Simulation summary

TiW3O8 (P2) was studied in HSE06 hybrid DFT, where its calculated band gap equals 0.00 eV. the TaSi2C3 (1 1 0) surface (Cmc21) (14.8 Å thick film) was studied in HSE12s, where its calculated band gap equals 0.00 eV. Within PBEsol+DMFT, the Mn2CrGeN (1 0 0) surface (I4/mcm) (10.3 Å thick film) is found to have a calculated band gap of 0.00 eV. Within HSE06 hybrid DFT, PbSn3Te2Se2 (Cmmm) is found to have a calculated band gap of 0.25 eV. Within HSE06 hybrid DFT, the (110) surface of Sn2GeSi (I-42d) (4.3 Å film, hydrogen-capped) is found to have a calculated band gap of 2.38 eV. Within r2SCAN+SOC, CaMg5Ag2 (Immm) is found to have a calculated band gap of 0.00 eV. The (11-20) surface of Ti6NO2 (P-31m) (10.2 Å film) was studied in DFT (PBEsol), where its calculated band gap equals 0.00 eV. the YRu4P2 (0 0 1) surface (P42/mnm) (5.6 Å thick film) was studied in vdW-DF2, where its calculated band gap equals 0.00 eV. BaAl2Ga2O7 (P63/m) was studied in HISS, where its calculated band gap equals 6.89 eV. the Cs2PoI6 (1 1 1) surface (Fm-3m) (6.8 Å thick film) was studied in BLYP+D3(BJ), where its calculated band gap equals 1.51 eV. the Cu2GeTe3 (0 1 0) surface (Imm2) (12.6 Å thick film) was studied in r2SCAN+SOC, where its calculated band gap equals 0.00 eV. Within r2SCAN meta-GGA, a film with its surfaces parallel to the (110) planes of Ti2TaIr (thickness ≈ 9 Å, Rh substituted for the outermost Ir) is found to have a calculated band gap of 0.00 eV. Within HSE06 hybrid DFT, MnFe3PtPd (Pmm2) is found to have a calculated band gap of 0.00 eV. Within DFT (PBEsol), BaMnF4 (Cmc21) (remark: not the ground state; doubtful: two programs disagree under PBEsol) is found to have a calculated band gap of 1.72 eV. Within HISS, In3GaPAs3 (P3m1) is found to have a calculated band gap of 0.83 eV. ScGe (Pnma) was studied in r2SCAN+SOC, where its calculated band gap equals 0.00 eV. Rb2LiCrBr6 (P-3m1) was studied in DFT (PBEsol), where its calculated band gap equals 1.45 eV. Within HSEsol, MgBi2O4 (C2/m) is found to have a calculated band gap of 3.21 eV. alpha-BaCu2Se2 was studied in HSE12s, where its calculated band gap equals 1.77 eV. As measured, it has a band gap of 1.63 eV (diffuse reflectance). Fe2Co3Pd2 (C2/m) was studied in PBEsol+DMFT, where its calculated band gap equals 0.00 eV. Within HSE06 hybrid DFT, the (100) surface of V8Mo4Cr (C2/m) (8.5 Å film) is found to have a calculated band gap of 0.00 eV. The (11-20) surface of Y3C2 (R-3m) (9.0 Å film) was studied in HSE06 hybrid DFT, where its calculated band gap equals 0.00 eV. CdAlInO4 (Imma) was studied in HSE06 hybrid DFT, where its calculated band gap equals 3.09 eV. Within r2SCAN+SOC, the RuRhPt2Al4 (1 1 0) surface (P4mm) (10.9 Å thick film) is found to have a calculated band gap of 0.00 eV. Within GAM, NiAgAl2 (Fm-3m) is found to have a calculated band gap of 0.00 eV. Within HISS, Li2UBr6 (C2/m) (remark: doubtful: the cells may be in different spin or electronic states, so their differences needn't come from the stated change) is found to have a calculated band gap of 4.25 eV. SrCaPd2CuGe3 (P1) was studied in HSE06 hybrid DFT, where its calculated band gap equals 0.00 eV. Within MN15-L, ZnCd2In3P3Se3 (Cm) is found to have a calculated band gap of 1.36 eV. the Ti3Ta2C4 (0 0 1) surface (C2/m) (6.5 Å thick film) was studied in DFT (PBEsol), where its calculated band gap equals 0.00 eV. Ba2PtCu (R3m) was studied in HSE06 hybrid DFT, where its calculated band gap equals 0.00 eV. KRb3Te2Br8I4 (Pm) was studied in r2SCAN meta-GGA, where its calculated band gap equals 1.92 eV. the PdAg (11-20) surface (P-6m2) (5.6 Å thick film) was studied in r2SCAN meta-GGA, where its calculated band gap equals 0.00 eV.